First-principles data

orthorhombic Be$_{2}$BO$_{2}$(BO$_{3}$) [Ima2], temperature: 300 / Boltzmann equation in the hybrid HSE06 / average lattice thermal conductivity at 300 K from the Boltzmann transport equation (HSE06): 20.03 W m⁻¹ K⁻¹ / min. principal κ$_{L}$ (300 K, BTE, HSE06): 10.09 W m⁻¹ K⁻¹ / ratio of maximum to minimum directional lattice thermal conductivity at 300 K from the Boltzmann transport equation with HSE06: 3.02 / mean relative phonon linewidth at 300 K (BTE, HSE06): 1.66 % / relative coherence contribution to the lattice thermal conductivity at 300 K (BTE, HSE06): 2.17 %
hexagonal Rb$_{2}$LiSb [P6$_{3}$/mmc], temperature: 600, bands: hse06, carriers: holes, doping: 19 / AMSET without the carriers' screening of phonons (r²SCAN's bands fitted to HSE06's, without spin-orbit coupling) / Seebeck coefficient calculated with AMSET at 600 K and a hole concentration of 10¹⁹ cm⁻³: 479 μV/K / maximum p-type power factor at 600 K from AMSET: 4.4 μW/(cm K²) / AMSET best-axis power factor S²σ at optimal hole doping at 600 K: 5.9 μW/(cm K²) / p-type power factor anisotropy at 600 K (AMSET, best-axis peak over worst-axis value at the same doping): 4.2 / dimensionless figure of merit at 600 K, optimized over hole concentration, for an assumed phonon thermal conductivity: 0.23
monoclinic double perovskite Pb$_{2}$CoTeO$_{6}$ [P2$_{1}$/c] / r²SCAN+U / average volume per atom: 13 Å³ per atom; vs experiment: Pb2CoTeO6 (Fm-3m): volume = 12.82 Å³/atom (diffraction)
rhombohedral Sc$_{2}$Ta$_{2}$C$_{3}$N [R$\bar{3}$m] / DFT (r2SCAN) / average interband ε$_{2}$ from 800 to 2500 nm: 21.7 / mean absorption cross section per unit volume of a small sphere in water at wavelengths from 700 to 1350 nm: 12.0 μm² per μm³ / mean absorption cross section per unit volume of a small sphere in water at wavelengths from 400 to 700 nm: 11.6 μm² per μm³
rhombohedral PoTe$_{3}$O$_{12}$ [R$\bar{3}$] / DFT (r2SCAN) / crystal density: 6.77 g/cc / formation energy ΔE$_{cp}$ relative to the most competing phases: 91 meV atom⁻¹ / E$_{coh}$: 3.51 eV per atom
trigonal Hg$_{2}$Ta$_{3}$Se$_{6}$ [P3m1], gap: HSE06 / r²SCAN+rVV10, with independent particles / thickness for OD 3 at 193 nm: 52 nm / thin-film refractive index (n) at λ = 193 nm: 1.89 / k$_{film}$(193 nm): 2.03
orthorhombic BeB$_{2}$CN$_{4}$ [Pmn2$_{1}$], temperature: 300 / Boltzmann equation in the hybrid HSE06 / κ$_{l}$,avg (HSE06, T = 300 K): 503.3 W m⁻¹ K⁻¹ / min. principal κ$_{L}$ (300 K, BTE, HSE06): 465.49 W m⁻¹ K⁻¹ / ratio of maximum to minimum directional lattice thermal conductivity at 300 K from the Boltzmann transport equation with HSE06: 1.14 / mean relative phonon linewidth at 300 K (BTE, HSE06): 0.06 % / relative coherence contribution to the lattice thermal conductivity at 300 K (BTE, HSE06): 0.05 %
orthorhombic ordered Mg$_{0.2}$Zn$_{0.8}$O [Imm2] / DFT (r2SCAN) / crystal density: 5.15 g/cc / formation energy ΔE$_{cp}$ relative to the most competing phases: 32 meV atom⁻¹ / E$_{coh}$: 4.05 eV per atom
rhombohedral ScZr$_{3}$Ru$_{4}$ [R$\bar{3}$m] / phonons alone in r²SCAN, at 300 K / r2SCAN electron mean free path at 300 K, including any spin-orbit correction: 38.7 nm / intrinsic (phonon-limited) resistivity ρ$_{e}$-ph at T = 300 K (r²SCAN plus SOC correction, if any): 4.18 uOhm cm
hexagonal V$_{3}$MoN$_{4}$ [P$\bar{6}$m2] / DFT-PBEsol / ρ(300 K) for 8 nm × 8 nm wire: 13.0 uOhm cm
Y3N2S [P-3m1], (01-13) surface / DFT (r2SCAN) / vacuum work function: 2.4 eV
tetragonal NaSrHgBi [P4$_{2}$/mmc] / r²SCAN+rVV10 / ΔH$_{f}$: -0.7 eV per atom
orthorhombic W$_{2}$MnCoB$_{2}$ [Pmn2$_{1}$], gap: HSE06, wavelength: 365, period: 100, width: 30, height: 150 / r²SCAN, with independent particles / thin-film refractive index (n) at λ = 365 nm: 3.01 / k$_{film}$(365 nm): 2.91
trigonal TlTbF$_{4}$ [P3m1], (0001)-oriented surface / DFT (r2SCAN) (remark: may be polar) / surface energy per unit area: 1.8 J/m^2
tetragonal MnCrVO$_{6}$ [P$\bar{4}$2$_{1}$m] / r²SCAN+U / net magnetic moment μ: 0.0 μB per atom
Ti2Al2BiY2KO12 [No. 1] / at 0 K, r²SCAN / largest component of the clamped Pockels tensor: 22.50 pm/V / largest n³r at constant strain: 258.2 pm/V / maximum clamped n³r/ε (ε along the applied field): 6.39 pm/V